Q: What does PBEsol give for MnV₃Ta₂ [R-3m]?
A: The enthalpy of formation is -0.2 eV atom⁻¹.

Q: What does r²SCAN give for the (130) surface plane of Ti₃SiO [Cmcm]?
A: The surface energy γ is 1.6 J/m².

Q: What does r²SCAN+rVV10 give for Zr₅Te₈ [R-3m]?
A: The volume per atom is 29 Å³ per atom.

Q: What does r²SCAN+rVV10 give for a neutral Ga vacancy in ordered Ga₀.₈Al₀.₂Sb [R3m] (Ga-rich)?
A: The energy of formation is 2.2 eV.

Task: estimate the r²SCAN+rVV10 result for a neutral Cd vacancy in GaCd₂CuSe₂S₂ [Cm].
Answer: ΔM_tot per vacancy 0.00 μ_B

Experiment gives CuSe2 (phase not stated) a formation enthalpy of -41.2 kJ/mol, or -0.142 eV/atom (298.15 K, mean of calorimetric and electrochemical values).
Q: What does r²SCAN+rVV10 give for pyrite-type copper diselenide?
A: The enthalpy of formation is -0.1 eV atom⁻¹.

Q: What does HSE06 give for SnSc₄Te₄ [C2/m]?
A: The computed E_gap is 0.0 eV.

Task: estimate the r²SCAN result for GaPtNi₂ [P4/mmm].
Answer: maximum atomic magnetic moment μ_max 0.51 μ_B, saturation magnetization 0.22 T, magnitude of the spin polarisation P at the Fermi energy 55 % and energy by which FM order is favored over the best competing order 37 meV per magnetic atom

Task: estimate the r²SCAN result for BeRh₂V [Fm-3m].
Answer: enthalpy of formation -0.5 eV atom⁻¹

Task: estimate the HSE06 result for CuGdO₃ [R-3c].
Answer: volume per atom 11 Å³ per atom

Q: What does r²SCAN give for Y4RuIn [F-43m]?
A: The volume per atom is 26 Å³ per atom.

Task: estimate the r²SCAN+rVV10 result for CaOs2P2 [I4/mmm].
Answer: enthalpy of formation -0.7 eV atom⁻¹

Task: estimate the HSE06 result for AlGaAg₂S₄ [I-4].
Answer: computed direct band gap 2.74 eV and computed Eg^SOC 2.73 eV

Q: What does r²SCAN give for the (001) surface plane of Lu₁₂Y₁₁NbO₄₈ [P1]?
A: The surface energy γ is 1.1 J/m².

Q: What does r²SCAN+U+rVV10 give for the (11-1) surface plane of wolframite nickel tungstate?
A: The surface energy γ is 1.1 J/m².

Q: What does r²SCAN give for CdAg₂Sc [Fm-3m]?
A: The theoretical density is 8.20 g cm⁻³, the signed distance to the hull of all other phases (positive above) is -4 meV per atom, the E_coh per atom is 2.95 eV atom⁻¹ and the Fermi-level density of states is 0.62 per eV per atom.

Task: estimate the r²SCAN result for Al₁₃Fe₃ [R3c].
Answer: volume per atom 14 Å³ per atom

Q: What does r²SCAN give for CaLiN [Pnma]?
A: The modulus of rigidity is 43 GPa and the elastic modulus is 109 GPa.

Q: What does r²SCAN give for Al₂Cu₃Gd [Cmmm]?
A: The average formation energy E_f for a vacancy set is 1.62 eV.

Q: What does r²SCAN give for BaAgIn3 [I4mm]?
A: The volume per atom is 28 Å³ per atom.

Task: estimate the optB86b-vdW result for Sb₂TeSe₂ [R-3m].
Answer: energy of exfoliation 24.7 meV/Å²

Task: estimate the r²SCAN result for Sn₄Sr₃BaO₁₂ [Pm].
Answer: r2SCAN-calculated ε_inf 4.07

Q: What does r²SCAN give for TaO₂ (tantalum dioxide) [I4₁/a]?
A: The volume per atom is 12 Å³ per atom.

Q: What does r²SCAN give for Fe2GaSi [P4/mmm]?
A: The K0 is 235 GPa.

Q: What does PET-MAD, by classical dynamics give for Mo₂Zn₃O₉ [P2₁/m] (element: O, temperature: 1000, vacancies: 2)?
A: The log₁₀ D*(O) (value or upper bound, 1000 K, 2% O vacancies, uMLIP MD) is -7.56 cm²/s, the log₁₀ O-ion conductivity (or upper bound) at 1000 K with 2% O vacancies from MD with a universal interatomic potential is -2.06 S/cm and the activation energy of oxygen self-diffusion with 2% vacancies on the oxygen sublattice from molecular dynamics with a universal machine-learning interatomic potential is 0.04 eV.

Task: estimate the the study of a defect (r²SCAN, against HSE06's band edges) result for interstitial O in wurtzite-stannite CdCu₂SiSe₄.
Answer: defect formation enthalpy at mid-gap EF under the growth conditions most favourable to the defect 3.26 eV and midgap interstitial formation energy E_form relative to the elemental phase -1.04 eV

Task: estimate the the study of doping limits (r²SCAN, against HSE06's band edges) result for aeschynite-type calcium metaniobate.
Answer: Fermi-level limit for hole doping, measured upward from the top of the valence band 2.08 eV and n-type doping limit below the conduction band minimum -0.03 eV

In experiments on PtZrSi (Pnma), the volume is 16.17 Å³/atom (295 K, diffraction).
Task: estimate the r²SCAN result for PtZrSi [Pnma].
Answer: volume per atom 16 Å³ per atom

Task: estimate the r²SCAN result for the (001) surface plane of Zr₄CN [Imma].
Answer: surface energy γ 1.7 J/m²

Task: estimate the r²SCAN result for Al₅Cu₃Sr [Cmcm].
Answer: net spin moment 0.0 μB/atom

Experiment gives BaClF (P4/nmm) a density of 4.51 g/cm³ (tetragonal, 291 K).
Q: What does r²SCAN+rVV10 give for matlockite-type barium fluorochloride [P4/nmm]?
A: The theoretical density is 4.63 g cm⁻³, the signed distance to the hull of all other phases (positive above) is -59 meV per atom and the E_coh per atom is 5.18 eV atom⁻¹.

Q: What does r²SCAN give for AlCoSi [P2₁/m]?
A: The computed E_gap is 0.0 eV.